First-principles data

PBE predicts that Ag₂Na₃Cl₅(100) [C2/m] (5.7 Å film) has a computed electronic band gap of 2.32 eV.

HSE06 predicts that a 2D sheet of BiSbS₂I₂ [Pmn2₁] (1 layer) has a computed electronic band gap of 2.40 eV.

PBE0@PBE predicts that a 2D sheet of monoclinic indium monoselenide (4 layers) has a computed electronic band gap of 2.46 eV. Experiment gives InSe (layered, R3m) an optical gap of 1.73 eV (few layers, 3 layers, 8 K, photoluminescence).

LDA predicts that IrTiO₄(010) [Cmmm] (6.5 Å film) has a computed electronic band gap of 0.00 eV.

AM05 gives Al₈CuRhPtCo [Cmmm] a computed electronic band gap of 0.00 eV.

SCAN predicts that Ti₂ZrGeO₈ [Pm] has a computed electronic band gap of 3.44 eV.

HSE06@PBE gives a 2D sheet of MoSeTe [P3̄m1] (1 layer) a computed electronic band gap of 1.84 eV.

LDA predicts that Cu₂Pt [I4/mmm] has a computed electronic band gap of 0.00 eV.

HSE06 predicts that In₃AlP₄ [P4̄3m] has a computed electronic band gap of 1.93 eV. Experiment gives In3AlP4 (alloy, P63mc) a band gap of 2.05 eV (nanostructure, 300 K, cathodoluminescence).

RPBE predicts that karrooite (MgTi2O5) [Cmcm] has a computed electronic band gap of 2.74 eV. Measurements on MgTi2O5 (Cmcm) find a band gap of 3.4 eV (pseudobrookite).

PBEsol predicts that a (0001) film of AlN (about 15 Å thick, with In for the outermost Al) has a computed electronic band gap of 0.43 eV.

HSE06@PBE predicts that gamma-germanium(IV) nitride has a computed electronic band gap of 3.35 eV.

PBEsol predicts that Co₂AgNaO₄(010) [C2/m] (4.3 Å film) has a computed electronic band gap of 0.00 eV.

r2SCAN gives LaGe₂TaO₈ [I4̄m2] a computed electronic band gap of 3.48 eV.

HSE06@PBE gives Al₃GaIn₂As₆ [Cm] a computed electronic band gap of 1.39 eV.

PBE0@PBE gives Ca2PI [R-3m] a computed electronic band gap of 3.23 eV.

HSE06@PBE gives the (010) surface of Ge2STe [Cm] (6.0 Å film) a computed electronic band gap of 1.01 eV.

WC gives ZrHfCo₄Si₄ [Cmmm] a computed electronic band gap of 0.00 eV.

LDA predicts that Ni₂Co₃Ru [Pmmm] has a computed electronic band gap of 0.00 eV.

HSE06 gives the (110) surface of anatase TiO2 [I41/amd] (6.7 Å film) a computed electronic band gap of 3.69 eV. Experimentally, bulk TiO2 (anatase, I41/amd) has a band gap of 3.2 eV (bulk value).

PBE+D3(BJ) gives the (11-20) surface of CdHgBe2S4 [P3m1] (9.3 Å film) a computed electronic band gap of 1.62 eV.

PW91 gives TiHf₂GeO₈ [P2] a computed electronic band gap of 3.03 eV.

r2SCAN gives rock-salt yttrium arsenide(001) [Fm3̄m] (17.2 Å film) a computed electronic band gap of 0.00 eV.

HSE06 gives a 2D sheet of MgGeBr₆ [R3] (1 layer) a computed electronic band gap of 2.62 eV.